According to DFT (PBEsol), HgTe in Pmmn has a volume of 37.4 Å³ per atom. In the lab, HgTe (F-43m) shows a volume of 34.01 Å³/atom (diffraction).
At the vdW-DF-cx level, BiSeCl (bismuth selenochloride) in #186 (same cell size and shape as BiSeBr) shows a lowest zone-center optical phonon frequency (negative if imaginary) of 13.82 cm-1.
According to DFT (r2SCAN), Rh₂Ir intermetallic in #71 has a density of electronic states g(E) within roughly 0.2 eV on either side of the Fermi level of 1.068 states/eV per atom, an avg. Fermi velocity v_F of 5.078 10⁵ m/s, a modulus of rigidity (Hill average) of 186.9 GPa, an E_VRH of 468.1 GPa, a Poisson's ratio (Hill) of 0.252 and a longitudinal sound speed in the polycrystalline material of 5.972 km s⁻¹.
At the DFT (r2SCAN) level, the calcium gold silicide CaAu₃Si in #107 shows a product of resistivity and electron mean free path along the c direction of 13.40 10⁻¹⁶ Ω m².
According to PET-OMat-S (machine-learned potential), CoCuAl2 in P4/mmm has an incompressibility of 144 GPa.
According to DFT (LDA), LiNbO3-type zinc metatitanate (+1.5% biaxial strain parallel to (0001)) has a volume of 10.1 Å³ per atom.
According to DFT (PBEsol), Ti6PdAs2 in P-62m has an electrical resistivity at 300 K of 55.9 micro-ohm cm.
According to hybrid DFT (HSE06), Zr2NiPb in P21/m (on the lattice of Zr2NiGe) has a calculated band-gap energy of 0.00 eV.
According to DFT (PBEsol), HfSiO₄ (hafnium silicate) in #119 has a volume of 23.0 Å³ per atom. When HfSiO4 (I41/amd) is measured, the volume is 10.73 Å³/atom (diffraction).
At the AM05 level, TiAg₂ intermetallic in #191 (remark: doubtful: it includes the strain energy of another functional's geometry) shows an E − E(P4/nmm) of 92.44 meV/atom.
At the rVV10 level, In₂SeS in #10 shows a modulus of rigidity (Hill average) of 13.50 GPa, an E_VRH of 35.09 GPa, a Γ-point frequency of the computational cell's topmost phonon branch of 270.7 cm-1, a mixing enthalpy with respect to R-3m InS and R-3m InSe of 2.782 meV/atom and a Poisson's ratio (Hill) of 0.300.
According to OFR2, HfZr₂SiO₈ in #121 has a volume of 10.6 Å³ per atom.
At the PBEsol on HSE06 bands with spin–orbit coupling level, Ga2SSe2 in Imm2 shows an electron mobility (directional average, 300 K) of 358.5 cm² V⁻¹ s⁻¹, an average electron mobility in the strained plane at 300 K of 359.1 cm² V⁻¹ s⁻¹, an out-of-plane component of the electron mobility μ_n under in-plane strain (300 K) of 357.3 cm² V⁻¹ s⁻¹, a direction-averaged hole drift mobility at 300 K of 12.99 cm² V⁻¹ s⁻¹, a ⟨μ_h⟩ in the strained plane (300 K) of 14.65 cm² V⁻¹ s⁻¹ and a hole drift mobility perpendicular to the plane of strain (T = 300 K) of 9.656 cm² V⁻¹ s⁻¹.
At the hybrid DFT (HSE06) level, Cd₂Hg₂S₃Se in #38 (remark: doubtful: it includes the strain energy of another functional's geometry) shows a formation energy per atom of -0.49 eV per atom.
According to SevenNet-0 (machine-learned potential), the niobium lead silicide Nb₁₀PbSi in #12 has a lowest zone-center optical phonon frequency (negative if imaginary) of -34.29 cm-1.
At the SevenNet-0+D3(BJ) (machine-learned potential) level, IO₂F (iodyl fluoride) in #9 shows a volume of 16.3 Å³ per atom.
At the hybrid DFT (HSE06) level, the lithium zinc aluminum oxide LiZn₂AlO₄ in #121 shows a formation energy per atom of -2.17 eV per atom.
According to PBEsol+SOC, RhO₂F₆ in #2 has a calculated band-gap energy of 0.00 eV.
According to DFT (PBEsol), Al4GaP3Se3 in Pmm2 (remark: without LO-TO splitting) has a maximum zone-center phonon frequency (no LO-TO splitting) of 452 cm-1.
At the DFT (r2SCAN) level, Sr₂Ga₂Al₂TeS₇ in #8 (-2.4% strain applied along the [100] axis) shows an energy relative to the unstrained structure of 2.339 meV/atom and a σ (uniaxial, tension positive) of -1.276 GPa.
According to DFT (PBEsol), BiScO₃ (bismuth scandate) in #161 has a formation energy per atom of -2.46 eV per atom.
According to DFT (PBEsol), Ga₂Al₄N₃P₃ in #8 has an incompressibility of 123 GPa.
At the DFT (PBEsol) level, La4Mg3Ga in R-3m (at 1 GPa) shows a lowest zone-center optical phonon frequency (negative if imaginary) of 67.25 cm-1.
According to DFT (r2SCAN), the cesium zinc phosphide CsZnP in #187 has a hole effective mass m_h* harmonically averaged over directions of 0.260 mₑ.